Computed values

GGA-PBE predicts that rhombohedral bismuth has a volume of 36.9 Å³/atom. Experimentally, it has a volume of 35.07 Å³/atom (78 K, diffraction).
CHGNet 0.3.0 (machine-learned potential) predicts that FeCuBaYO5 (space group No. 99) (+2.4% biaxial strain in the (001) plane) has a volume of 13.9 Å³/atom.
PW91 predicts that ZrWMo intermetallic (space group No. 74) has a volume of 18.5 Å³/atom.
PBEsol+U predicts that SnSiO4 (space group Cmmm) has a volume of 9.9 Å³/atom.
GGA-PBE gives FeB-type hafnium monosilicide (space group No. 62) a volume of 17.1 Å³/atom. As measured, HfSi (Pnma) has a volume of 16.97 Å³/atom (diffraction).
GGA-PBEsol predicts that wurtzite aluminum nitride (space group No. 186) (+0.5% uniaxial strain along [1-100]) has a volume of 10.5 Å³/atom. In the lab, unstrained AlN (P63mc) shows a volume of 10.43 Å³/atom (diffraction).
r²SCAN predicts that the tin antimonide Sn3Sb4 (space group No. 176) has a volume of 40.0 Å³/atom.
r²SCAN predicts that SnSi2CGe2 (space group No. 156) (at 15 GPa) has a volume of 17.1 Å³/atom.
PET-OMat-S (machine-learned potential) predicts that Hf2ZrC2Si (space group No. 156) (-1.2% biaxial strain in the (0001) plane) has a volume of 14.6 Å³/atom.
PET-MAD-S 1.6+D3(BJ) (machine-learned potential) predicts that Sr2SeSO2 (space group No. 9) has a volume of 21.2 Å³/atom.
r²SCAN gives B2 MgPd a volume of 15.8 Å³/atom. Experiment gives it a volume of 15.19 Å³/atom (diffraction).
SevenNet-l3i5 (machine-learned potential) predicts that GaIn2AsN4 (space group No. 82) has a volume of 14.4 Å³/atom.